DFT results

Calculations on KTh2P3O12 (C2/c, no. 15) with r²SCAN + SOC yield a r²SCAN energy gap with spin-orbit interaction of 5.34 eV. With r²SCAN + SOC, we obtain for CdK2Cl3F (Immm, no. 71) a r²SCAN energy gap with spin-orbit interaction of 4.26 eV. Experiment gives PtS2 (P-3m1) a band gap of 0.7 eV (powder, quoted from Hulliger). Calculations on PtS2 (Fd-3m, no. 227) with r²SCAN + SOC yield a r²SCAN energy gap with spin-orbit interaction of 1.49 eV. With r²SCAN + SOC, we obtain for ordered K0.4Li0.6I (C2/m, no. 12) a r²SCAN energy gap with spin-orbit interaction of 4.47 eV. Calculations on InTl3At4 (I4/mmm, no. 139) with r²SCAN + SOC yield a r²SCAN energy gap with spin-orbit interaction of 0.69 eV. Calculations on SrSiO3 (R-3c, no. 167) with r²SCAN + SOC yield a r²SCAN energy gap with spin-orbit interaction of 5.11 eV. Calculations on BaCl2·2H2O (P2_1/c, no. 14) with r²SCAN + SOC yield a r²SCAN energy gap with spin-orbit interaction of 6.08 eV. Calculations on C8H11Cl2CuN2 (P-1, no. 2) with r²SCAN + SOC yield a r²SCAN energy gap with spin-orbit interaction of 2.18 eV. With r²SCAN + SOC, we obtain for V2ZnBaO7 (P2_1/c, no. 14) a r²SCAN energy gap with spin-orbit interaction of 3.52 eV. With r²SCAN + SOC, we obtain for SnPbLi2Cl6 (R3, no. 146) a r²SCAN energy gap with spin-orbit interaction of 3.27 eV. Calculations on LuCsSe2 (P6_3/mmc, no. 194) with r²SCAN + SOC yield a r²SCAN energy gap with spin-orbit interaction of 2.03 eV. Calculations on InTlRb2Cl4 (P2/m, no. 10) with r²SCAN + SOC yield a r²SCAN energy gap with spin-orbit interaction of 3.09 eV. With r²SCAN + SOC, we obtain for ThPa2O7 (R-3m) a r²SCAN energy gap with spin-orbit interaction of 3.14 eV. Calculations on TaHfLaO6 (P-31c, no. 163) with r²SCAN + SOC yield a r²SCAN energy gap with spin-orbit interaction of 4.81 eV. With r²SCAN + SOC, we obtain for SnPtSe (P2_13, no. 198) a r²SCAN energy gap with spin-orbit interaction of 0.59 eV. With r²SCAN + SOC, we obtain for MgRb4F6 (R-3c, no. 167) a r²SCAN energy gap with spin-orbit interaction of 6.45 eV. With r²SCAN + SOC, we obtain for Sr3NaSb2H (Immm, no. 71) a r²SCAN energy gap with spin-orbit interaction of 1.16 eV. Calculations on Al4ThC4 (I4/m, no. 87) with r²SCAN + SOC yield a r²SCAN energy gap with spin-orbit interaction of 0.13 eV. Calculations on C16H10O10Zn2 (P-1, no. 2) with r²SCAN + SOC yield a r²SCAN energy gap with spin-orbit interaction of 2.87 eV. Calculations on Y2ScAlO6 (P21/c) with r²SCAN + SOC yield a r²SCAN energy gap with spin-orbit interaction of 5.09 eV. In experiments on Bi2PdSe4O12 (P21/c), the band gap is 2.06 eV (powder, diffuse reflectance absorption edge). Calculations on Bi2PdSe4O12 (P2_1/c, no. 14) with r²SCAN + SOC yield a r²SCAN energy gap with spin-orbit interaction of 2.20 eV. Calculations on CoLa4Cl5 (C2/m, no. 12) with r²SCAN + SOC yield a r²SCAN energy gap with spin-orbit interaction of 0.20 eV. Calculations on SrB2H6 (R3m) with r²SCAN + SOC yield a r²SCAN energy gap with spin-orbit interaction of 4.86 eV. Calculations on Sr2SnS4 (P21/m) with r²SCAN + SOC yield a r²SCAN energy gap with spin-orbit interaction of 2.59 eV. Measurements on Bi2S3 (orthorhombic, Pnma) find a band gap of 1.3 eV. Calculations on Bi2S3 (R-3c, no. 167) with r²SCAN + SOC yield a r²SCAN energy gap with spin-orbit interaction of 0.67 eV. Calculations on Pb2C2O4Br2 (C2/m, no. 12) with r²SCAN + SOC yield a r²SCAN energy gap with spin-orbit interaction of 2.84 eV. Measurements on GeO2 (rutile, P42/mnm) find a band gap of 4.68 eV (10 K, optical absorption). Calculations on GeO2 (Ima2, no. 46) with r²SCAN + SOC yield a r²SCAN energy gap with spin-orbit interaction of 4.44 eV. Calculations on NaTlSr2Br6 (R3) with r²SCAN + SOC yield a r²SCAN energy gap with spin-orbit interaction of 4.14 eV. With r²SCAN + SOC, we obtain for Cs2SbF5 (Cmcm) a r²SCAN energy gap with spin-orbit interaction of 5.36 eV. Calculations on RbBC4N4 (I41/a) with r²SCAN + SOC yield a r²SCAN energy gap with spin-orbit interaction of 6.71 eV. Calculations on Cs4CdSb2 (R-3m) with r²SCAN + SOC yield a r²SCAN energy gap with spin-orbit interaction of 1.10 eV. With r²SCAN + SOC, we obtain for AgNa2CsCl4 (Cmcm, no. 63) a r²SCAN energy gap with spin-orbit interaction of 3.81 eV.